DFT results

BaSr₃Si₄N₈ (space group #8) by DFT-PBEsol => mass density 4.620 g/cm3, average distance from each atom to its closest neighbor 1.953 Å, a-axis length 11.10 Å, unit-cell edge length b 5.528 Å, lattice parameter c 7.319 Å, conventional-cell β 90.48 degrees
TaW₂ZrS₈ (space group #25) by PBE+D3(BJ) => V/N 18.7 Å³ per atom
Y₄Hf₂TiSnO₁₄ (space group #12) by DFT-r2SCAN => mean bond length at the Ti site for 6-fold coordination 1.966 Å, mean bond length at the Hf site for 6-fold coordination 2.057 Å
InGaSTe(100) surface (space group #31), 8.2 Å film by DFT-PBE => CBM depth below vacuum 4.88 eV
In5PAs4 (space group I-4m2) by DFT-PBEsol => min. optical phonon freq. at Γ (imag. as negative) 42.93 1/cm
HfSn₃O₈ (space group #71) by RPBE => V/N 13.2 Å³ per atom
δ-Al₃Ni₂, neutral vacancy on the aluminum sublattice (11-fold site), 30-atom cell, Ni-rich by DFT-PBE => energy of formation 1.93 eV
MnZnSe2 (space group P3m1) by DFT-PBEsol => V/N 23.5 Å³ per atom
TaWSi₄(010) surface (space group #65), 11.9 Å film by PW91 (remark: doubtful: it includes the strain energy of another functional's geometry) => E_surf 2.14 J m⁻²
Cd₂SSe (space group #156), neutral vacancy on the cadmium sublattice (next to 3 S and 1 Se), 36-atom cell, from the pure elements by PET-OMAD-S (machine-learned potential) => energy of formation 3.52 eV
CdTe, cadmium-site lithium, 1 in 16 by PET-OMat-S (machine-learned potential) => substitutional energy -0.53 eV
Si₂CGe (space group #160), silicon-site aluminum (3-fold site), 1 in 14 by PET-MAD-S 1.6 (machine-learned potential) => substitutional energy -1.53 eV
In₃Al₃P₂As₄ (space group #21) by MACE-MPA-0 (machine-learned potential) => V/N 25.3 Å³ per atom
ZnTiO3 (space group Pna21), Al substituting for Ti, 1 in 8 by DFT-PBE => total spin moment ms of the cell 0.914 Bohr magnetons, maximum local spin moment 0.142 Bohr magnetons
bcc Fe(110) surface, 8.0 Å film by DFT-PBE => electron work function 4.79 eV; vs measured: work function = 5.05 eV (bcc, single crystal, (110) face)
B1 LiBr(001) surface, 13.8 Å film by WC => calculated lowest direct band-gap energy E_dir 4.866 eV; vs measured: bulk LiBr (rock salt, Fm-3m): band gap = 7.6 eV (mostly low-temperature values)
GaAl2P3 (space group Cc), (010) surface, 5.8 Å film by DFT-PBE => CBM depth below vacuum 5.12 eV
AlBN₂(010) surface (space group #8), 5.3 Å film by DFT-PBEsol => CBM depth below vacuum 3.13 eV
GeBi₂Te₄ (space group #166), 2D form, 1 layer by rev-vdW-DF2 => CBM depth below vacuum 4.36 eV
PtPdSe4 (space group P2/m) by optB88-vdW => density of electronic states g(E) within roughly 0.4 eV on either side of the Fermi level 0.360 states/eV per atom
TiMoS₂Se₂ (space group #156), neutral vacancy on the sulfur sublattice (next to 3 Ti), 24-atom cell by DFT (LDA) => density of electronic states g(E) within roughly 0.4 eV on either side of the Fermi level 0.271 states/eV per atom
Ga₂AlBAs₄(112̄0) surface (space group #156), 7.7 Å film by DFT-r2SCAN => ionization potential (IP) 5.36 eV
Ti₂CuAl₃(010) surface (space group #8), 3.8 Å film by DFT-PBE => density of electronic states g(E) within roughly 0.2 eV on either side of the Fermi level 1.201 states/eV per atom
InGa₅Al₂As₈ (space group #6) by DFT-PBEsol => E_form -0.31 eV atom⁻¹
Ti₂ZrCN₂(110) surface (space group #107), 8.7 Å film by DFT (LDA) => calculated electronic band gap 0.00 eV
SnGe₃Si₂N₈ (space group #6), neutral vacancy on the germanium sublattice (site 2 of 3), 28-atom cell, from the pure elements by SevenNet-0+D3(BJ) (machine-learned potential) => energy of formation 8.75 eV
hexagonal FeTe (space group #194) by DFT-PBEsol => V/N 17.3 Å³ per atom; vs measured: volume = 17.67 Å³/atom (diffraction)
Zr₃NbN₄ (space group #221) by DFT-PBE => mass density 7.449 g/cm3, average distance from each atom to its closest neighbor 2.275 Å, a-axis length 4.550 Å, mean bond length at the Zr site for 6-fold coordination 2.275 Å, mean bond length at the Nb site for 6-fold coordination 2.275 Å
wurtzite ZnTe (space group P63mc), (10-10) surface, 7.4 Å film by HSE06@PBE => CBM depth below vacuum 3.04 eV; vs measured: ZnTe (zincblende, F-43m): electron affinity = 3.53 eV
TiTaAlC (space group #164), aluminum-site gallium, 1 in 8 by DFT-PBE => substitutional energy -0.06 eV
WMoS₄, neutral vacancy on the molybdenum sublattice in a sheet, 36-atom cell by DFT-HSE06 => CBM depth below vacuum 5.36 eV
CuPt-ordered In₂AsSb(112̄0) surface (space group #160), 6.8 Å film by DFT-PBE => CBM depth below vacuum 4.35 eV